Calculated properties

Sc2O2Se in P-3m1, -2% [0001] uniaxial strain by rVV10 => volume 14.7 Å³/atom
La2PtCu in Amm2 by DFT (PBEsol) => volume 24.2 Å³/atom
MnCo in Pm-3m, +2.4% equibiaxial strain in (110) by MACE-MPA-0 (machine-learned potential) => volume 12.3 Å³/atom
Ag2Au in I4/mmm by HSEsol+SOC => volume 16.8 Å³/atom
MgZrO3 in R3c by DFT (PBEsol) => volume 11.4 Å³/atom
half-Heusler ScAuSn in F-43m by DFT-LDA => volume 21.5 Å³/atom; vs experiment: volume = 22.04 Å³/atom (diffraction)
La3AuCu2 in P4/mmm by r²SCAN+D3(BJ)-ATM => volume 24.8 Å³/atom
L12 Pt3Mg by OFR2 => volume 15.0 Å³/atom; vs experiment: Pt3Mg (P4/mmm): volume = 14.00 Å³/atom (diffraction)
RuPdZn2 in Fm-3m by SCAN => volume 13.4 Å³/atom
SnCSi in Imm2 by DFT-LDA => volume 16.3 Å³/atom
BaAg2 in P6/mmm by HSE06 hybrid DFT => volume 30.9 Å³/atom; vs experiment: BaAg2 (Imma): volume = 28.16 Å³/atom (diffraction)
Ti2S in P6_3/mmc by DFT (PBEsol) => volume 15.5 Å³/atom; vs experiment: Ti2S (Pnnm): volume = 14.72 Å³/atom (diffraction)
ordered MgSi0.5Sn0.5 in I4/mmm by r2SCAN meta-GGA => volume 20.4 Å³/atom
Ba2Zn3CdO6 in C2 by HISS+SOC => volume 13.8 Å³/atom
PbWO4 in Cmcm by optB88-vdW => volume 14.1 Å³/atom; vs experiment: PbWO4 (I41/a): volume = 15.04 Å³/atom (290 K, diffraction)
CsK2In2I5 in C2/m by PET-MAD-S 1.6 (machine-learned potential) => volume 46.3 Å³/atom
zircon-type YVO4, pressure: 6 GPa by PET-OMAD-S+D3(BJ) (machine-learned potential) => volume 12.4 Å³/atom; vs experiment: YVO4 (I41/amd) at ambient pressure: volume = 13.28 Å³/atom (diffraction)
Pt2ZnGa2 in P-3m1 by MS0 => volume 15.8 Å³/atom
HgZnSeS in Cc, -1.2% [010] uniaxial strain by DFT (PBEsol) => volume 23.5 Å³/atom
LiCu3TiS4 in P-43m by DFT (PBEsol) => volume 17.6 Å³/atom
Ta2Nb in I4/mmm by DFT-LDA => volume 17.2 Å³/atom
B1 HfN, +2.4% [111] uniaxial strain by PBEsol+SOC => volume 11.5 Å³/atom; vs experiment: unstrained HfN (Fm-3m): volume = 11.53 Å³/atom (diffraction)
MgYZn2Pb in I-4m2 by HSEsol => volume 21.2 Å³/atom
Zr2Ti2GeSi in P4mm, +2% biaxial strain in the (001) plane by DFT (PBEsol) => volume 17.9 Å³/atom
ordered BeSe0.5Te0.5 in I-42d by GFN1-xTB (tight binding) => volume 19.2 Å³/atom
Be2Hg2STe3 in Pmm2 by r2SCAN meta-GGA => volume 26.2 Å³/atom
C14 Be2Mo in P63/mmc by HSE06 hybrid DFT => volume 10.2 Å³/atom
TaPd2Zn in P4/mmm by HISS => volume 15.0 Å³/atom
θ-TaN, +0.75% equibiaxial strain in (10-10) by MS-B86bl => volume 10.9 Å³/atom; vs experiment: unstrained TaN (P-6m2): volume = 10.78 Å³/atom (diffraction)
hcp Al in P63/mmc, +0.8% uniaxial strain along [0001] by DFT-LDA => volume 16.0 Å³/atom; vs experiment: unstrained Al (Fm-3m): volume = 16.60 Å³/atom (diffraction)
NbAu3 in Pmmn by DFT (PBEsol) => volume 17.0 Å³/atom
SrAgGa3 in I4mm by DFT (PBEsol) => volume 20.8 Å³/atom